## BaAl2Te4 in P4/nbm
HSE06 with spin-orbit coupling where it matters, averaged at 300 K, over all directions results
average hole effective mass (HSE06): 0.71 m_0

## kesterite Ag2ZnSiSe4
HSE06 with spin-orbit coupling where it matters, averaged at 300 K, over all directions results
average hole effective mass (HSE06): 0.96 m_0

## BaAg2GeTe4 in I222
HSE06 with spin-orbit coupling where it matters, averaged at 300 K, over all directions results
average hole effective mass (HSE06): 0.41 m_0

## ordered Cd0.8Zn0.2S in R3m
HSE06 with spin-orbit coupling where it matters, averaged at 300 K, over all directions results
average hole effective mass (HSE06): 1.12 m_0

## ullmannite-type BiIrS
HSE06 with spin-orbit coupling where it matters, averaged at 300 K, over all directions results
average hole effective mass (HSE06): 0.39 m_0

## BaYAgSe3 in Cmcm
HSE06 with spin-orbit coupling where it matters, averaged at 300 K, over all directions results
average hole effective mass (HSE06): 0.59 m_0

## Ag2BeSnS4 in I-4
HSE06 with spin-orbit coupling where it matters, averaged at 300 K, over all directions results
average hole effective mass (HSE06): 1.14 m_0

## AlGeO3 in P-31m
HSE06 with spin-orbit coupling where it matters, averaged at 300 K, over all directions results
average hole effective mass (HSE06): 0.71 m_0

## Ag2HgGeTe2Se2 in C2
HSE06 with spin-orbit coupling where it matters, averaged at 300 K, over all directions results
average hole effective mass (HSE06): 0.39 m_0

## monoclinic ZnAs2
HSE06 with spin-orbit coupling where it matters, averaged at 300 K, over all directions results
average hole effective mass (HSE06): 0.35 m_0
experimental value: hole mass = 0.89 m_e (analysis of exciton-polariton optical spectra)

## PtSnS in P213
HSE06 with spin-orbit coupling where it matters, averaged at 300 K, over all directions results
average hole effective mass (HSE06): 0.35 m_0

## AgGaTeSe in I212121
HSE06 with spin-orbit coupling where it matters, averaged at 300 K, over all directions results
average hole effective mass (HSE06): 0.47 m_0

## Ag2HgGeTe3S in Cm
HSE06 with spin-orbit coupling where it matters, averaged at 300 K, over all directions results
average hole effective mass (HSE06): 0.32 m_0

## ZnBe2Te3 in Cc
HSE06 with spin-orbit coupling where it matters, averaged at 300 K, over all directions results
average hole effective mass (HSE06): 0.43 m_0

## MgBeS2 in I-42d
HSE06 with spin-orbit coupling where it matters, averaged at 300 K, over all directions results
average hole effective mass (HSE06): 1.11 m_0

## half-Heusler NbRuSb in F-43m
HSE06 with spin-orbit coupling where it matters, averaged at 300 K, over all directions results
average hole effective mass (HSE06): 0.69 m_0

## alpha-GeTe in R3m
HSE06 with spin-orbit coupling where it matters, averaged at 300 K, over all directions results
average hole effective mass (HSE06): 0.20 m_0
experimental value: hole mass = 0.3 m_e (2e+20 carriers per cm³, density-of-states)

## BaTbAgS3 in C2/m
HSE06 with spin-orbit coupling where it matters, averaged at 300 K, over all directions results
remark: without spin-orbit coupling
average hole effective mass (HSE06): 0.72 m_0

## chalcopyrite BeSnP2
HSE06 with spin-orbit coupling where it matters, averaged at 300 K, over all directions results
average hole effective mass (HSE06): 0.40 m_0

## Ag2HgGeTeS3 in Cm
HSE06 with spin-orbit coupling where it matters, averaged at 300 K, over all directions results
average hole effective mass (HSE06): 0.77 m_0

## AgAsO3 in P-1, carriers: holes
HSE06 with spin-orbit coupling where it matters, averaged at 300 K, over all directions results
average hole effective mass (HSE06): 3.63 m_0

## chalcopyrite AgInS2 in I-42d
HSE06 with spin-orbit coupling where it matters, averaged at 300 K, over all directions results
average hole effective mass (HSE06): 0.86 m_0

## Cu2GaAlS4 in I-4
HSE06 with spin-orbit coupling where it matters, averaged at 300 K, over all directions results
average hole effective mass (HSE06): 1.14 m_0

## AgCuS in Cmcm
HSE06 with spin-orbit coupling where it matters, averaged at 300 K, over all directions results
average hole effective mass (HSE06): 0.57 m_0

## Ag3PTe4 in Pmn21
HSE06 with spin-orbit coupling where it matters, averaged at 300 K, over all directions results
average hole effective mass (HSE06): 0.34 m_0

## zinc-blende CdS in F-43m
HSE06 with spin-orbit coupling where it matters, averaged at 300 K results
average hole effective mass (HSE06): 0.97 m_0
experimental value: CdS (P63mc): hole mass = 0.8 m_e (300 K)

## ordered Cd0.5Zn0.5Te in I-42d
HSE06 with spin-orbit coupling where it matters, averaged at 300 K, over all directions results
average hole effective mass (HSE06): 0.49 m_0

## InSbTe in Pnma
HSE06 with spin-orbit coupling where it matters, averaged at 300 K, over all directions results
average hole effective mass (HSE06): 0.49 m_0

## Tl2Cu2SnTe4 in Fmm2
HSE06 with spin-orbit coupling where it matters, averaged at 300 K, over all directions results
average hole effective mass (HSE06): 0.45 m_0

## BiInTe in Pnma
HSE06 with spin-orbit coupling where it matters, averaged at 300 K, over all directions results
average hole effective mass (HSE06): 0.43 m_0

## ordered In0.5Ga0.5N in Pmc21
HSE06 with spin-orbit coupling where it matters, averaged at 300 K, over all directions results
average hole effective mass (HSE06): 0.89 m_0

## Cu2CdGeTe3Se in Cm
HSE06 with spin-orbit coupling where it matters, averaged at 300 K, over all directions results
average hole effective mass (HSE06): 0.44 m_0